DFT results

Within PBEsol, RbIrSe$_2$ (space group R-3m) (cell parameters taken from KIrSe$_2$) is found to have a calculated band gap of 0.89 eV. CsRbLi2Te2 (space group P4mm) was studied in PET-OMAD-S (machine-learned potential), where its V/N equals 32.7 Å3/atom. Within PBEsol, Ge3C (space group R-3m) is found to have a ΔH$_f$ of 0.54 eV per atom. V3W2Al (space group P4/mmm) was studied in HSE06, where its N(E) within ~0.2 eV of E$_F$ equals 0.479 states/eV per atom. Within r2SCAN, V$_2$Os (space group P-3m1) is found to have a density ρ of 12.12 g/cm^3, a mean distance to the closest neighbouring atom of 2.561 angstrom, a cell parameter a of 4.226 angstrom, a unit-cell parameter c of 5.177 angstrom and an Os-site bond length averaged over the 8 nearest neighbours of 2.592 angstrom. NaLiH$_4$O$_2$BrI (space group Pm) (under an applied pressure of 4 GPa) was studied in LDA, where its frequency of the lowest Γ-point optical mode (negative values denote imaginary frequencies) equals 77.69 cm-1, its orientationally averaged electronic relative permittivity ε$_r$,∞ equals 3.340 and its directionally averaged long-wavelength refractive index equals 1.827. Rb2MgI3Cl (space group Immm) was studied in r2SCAN, where its V/N equals 38.9 Å3/atom. Rb$_3$AuI$_2$ (space group I4/mmm) was studied in HSE06, where its electron effective mass equals 0.58 m_0. MgZnO2 (space group P4/mmm) (+1.5% uniaxial strain along [110]) was studied in optB88-vdW, where its V/N equals 9.9 Å3/atom. TiRhCu (space group C2/c) (biaxial ε$_∥$ = +3%, (010) plane) was studied in r2SCAN (remark: without LO-TO splitting), where its top zone-centre optical mode equals 264 cm-1. Within PBEsol, AlBP$_2$ (space group Pmn2$_1$) is found to have a calculated band gap of 0.38 eV. InAl$_4$N$_5$ (space group I-4) was studied in evGW0@r²SCAN, where its calculated band gap equals 4.55 eV. As measured, Al0.8In0.2N (alloy, P63mc) has a band gap of 4.24 eV (film, along c, 300 K, spectroscopic ellipsometry). Within PET-OMAD-S (machine-learned potential), InAl$_2$BN$_4$ (space group P-42m) is found to have a V/N of 10.2 Å3/atom. Nb3Mo (space group Cmcm) was studied in PBEsol+DMFT, where its calculated band gap equals 0.00 eV. Within r2SCAN, Ba2LuBiO6 (space group Fm-3m) is found to have a V/N of 15.5 Å3/atom. Within HSE06, CaZn2GaAl (space group Imm2) (remark: doubtful: it includes the strain energy of another functional's geometry) is found to have a ΔH$_f$ of -0.32 eV per atom. Cs$_2$RbKCl$_2$F$_2$ (space group P2/m) was studied in PET-MAD-S 1.6+D3(BJ) (machine-learned potential) (remark: doubtful: the cell is unstable against strain in DFT), where its arithmetic mean of the Voigt and Reuss shear moduli equals 9.53 GPa, its E$_{Hill}$ equals 24.59 GPa, its Poisson's ratio ν$_H$ in the Hill approximation equals 0.289, its longitudinal acoustic velocity (polycrystalline average) equals 3.141 km/s, its isotropic aggregate V$_S$ equals 1.710 km/s and its θ$_D$^el equals 179.3 K. BaCaTiSnO6 (space group F-43m) was studied in HSE06, where its ΔH$_f$ equals -2.70 eV per atom. Within r2SCAN, MnSn$_2$ (manganese distannide) (space group I4/mcm) is found to have a magnetic moment per atom of 1.05 μ_B/atom. SnSi$_7$ (space group P3m1) (-2.4% [1-100] uniaxial strain, lateral dimensions fixed) was studied in HSE06, where its N(E) within ~0.2 eV of E$_F$ equals 0.038 states/eV per atom. Within PBEsol, GeSiO$_4$ (space group I4$_1$md) (+1% uniaxial strain parallel to [110]) is found to have a V/N of 8.7 Å3/atom. Mo3Ni (space group Pm-3n) was studied in r2SCAN, where its N(E) within ~0.4 eV of E$_F$ equals 1.055 states/eV per atom, its arithmetic mean of the Voigt and Reuss shear moduli equals 114.1 GPa, its E$_{Hill}$ equals 299.4 GPa, its C11 equals 501.1 GPa, its C12 equals 146.5 GPa and its C44 equals 84.35 GPa. CrFe$_2$Pd$_2$ (space group Fmmm) was studied in r2SCAN (remark: doubtful), where its magnetic moment per atom equals 0.61 μ_B/atom. BiIn$_2$LaTe$_6$ (space group Cm) was studied in rVV10, where its calculated band gap equals 0.16 eV.